r2SCAN+rVV10 run on ordered W0.5Mo0.5Se2 (P-6m2, no. 187) finished: calculated least direct gap with spin-orbit coupling = 1.05 eV; vs observed: W0.5Mo0.5Se2 (alloy, P63/mmc): smallest direct gap = 1.56 eV (optical absorption at room temperature)
DFT (r2SCAN) run on TlScMo2O8 (P-3m1) finished: calculated least direct gap with spin-orbit coupling = 3.95 eV